Simulation summary

At the Meep, on r²SCAN with the gap of HSE06 level, Ca3Pd2O6 in #15 shows a wire-grid extinction ratio at 193 nm of 39.5 dB and a wire-grid transmittance at 193 nm of 28 %.
At the r²SCAN level, the (100) surface of CaTa3ON5 in P1 (remark: may be polar) shows a surface energy of 1.71 J/m2.
Experiment gives Sr5Ta4O15 (P-3m1) a band gap of 4.51 eV (powder, optical absorption). At the HSE level, Sr5Ta4O15 in #164 shows a calculated band gap of 4.57 eV.
According to r²SCAN+U, Ta2W2O11 in #5 has a density of 7.22 g/cm³ and an energy above competing phases of 10 meV/atom.
At the r²SCAN level, Pb5SeS4 in I4/m shows a net moment of 0.00 μB/atom.
According to the bands' velocities (r²SCAN, with PBEsol's spin-orbit correction), TaNbWMo in F-43m (spin-orbit: if heavy) has a plasma energy in r2SCAN, with any correction for spin-orbit coupling of 7.80 eV.
At the HSE level, CuGaSe2 in P-4m2 shows a net moment of 0.00 μB/atom.
Experiment gives PbF2 (Fm-3m) a bulk modulus of 60.7 GPa (β). At the r²SCAN+rVV10 level, beta-PbF2 shows a bulk modulus of 81 GPa.
According to r²SCAN+rVV10, ZnInTeI in #160 has a calculated band gap of 0.90 eV.
At the r²SCAN+rVV10 level, RbGaTe2 in #12 shows a volume of 36.5 Å³/atom.
At the r²SCAN level, Ti2GeO6 in #136 shows an energy of formation of -2.79 eV/atom.
At the r²SCAN with the gap of HSE06, with independent particles level, Al2CS in #164 shows a film's extinction coefficient k at 532 nm of 0.00 and a film's refractive index n at 532 nm of 2.37.
At the r²SCAN level, HfGeC6 in #186 shows a volume of 18.4 Å³/atom.
At the r²SCAN+rVV10 level, the (011) facet of CuPS in #62 shows a surface energy of 0.63 J/m2.
According to r²SCAN, Zr5Al2SiN in #12 has a calculated band gap of 0.00 eV.
According to r²SCAN+rVV10, B2 LuCu has a bulk modulus of 90 GPa.
According to r²SCAN, delafossite YCuO2 in R-3m has a density of 5.00 g/cm³, an energy above competing phases of 21 meV/atom and a cohesive energy of 6.02 eV/atom.
According to r²SCAN+rVV10, the (0001) facet of Ag5Br2Cl4 in #166 has a surface energy of 0.15 J/m2.
At the r²SCAN with the gap of HSE06, with independent particles level, WSb2O6 in #42 shows a film's extinction coefficient k at 532 nm of 0.00 and a film's refractive index n at 532 nm of 2.32.
When GeTe (R3m) is measured, the density is 6.14 g/cm³. According to r²SCANh, GeTe in #166 has a calculated least direct gap of 0.74 eV and a density of 5.42 g/cm³.
At the r²SCAN+rVV10 with independent particles and HSE06's gap, where absorption reaches 1 per μm level, Mg2Zn5Al2(Br2Cl)2(OH)14F4 in #2 (remark: by direct transitions alone, 0.23 eV above the indirect gap) shows a photon energy at which absorption reaches 1 per μm of 3.41 eV.
At the r²SCAN level, CaNiAl4As2 in #166 shows a shear modulus of 56 GPa and a Young's modulus of 135 GPa.
According to r²SCAN+rVV10 with independent particles and HSE06's gap, Mg2Zn3O8H8Br6 in P-1 has a spread of the onset of absorption between polarisations of 2.92 eV, an electronic permittivity by independent particles of 4.95, a limiting solar efficiency of a film 500 nm thick of 13.8 % and an absorption coefficient at 589 nm of 0.00 per μm.
When Bi4GeTe7 (P-3m1) is measured, the band gap is 0.17 eV (layered, alternating Bi2Te3 quintuple and GeBi2Te4 septuple layers, PbBi4Te7 type, single crystal, 23 K, ARPES). According to HSE, Bi4GeTe7 in #164 has a calculated least direct gap of 1.15 eV.